Benchmark for C8H12N2O2 (P21/c)

Volume
- calculated, r2SCAN+rVV10: 8.05 Å³/atom
- measured: 8.44 Å³/atom (120 K, diffraction)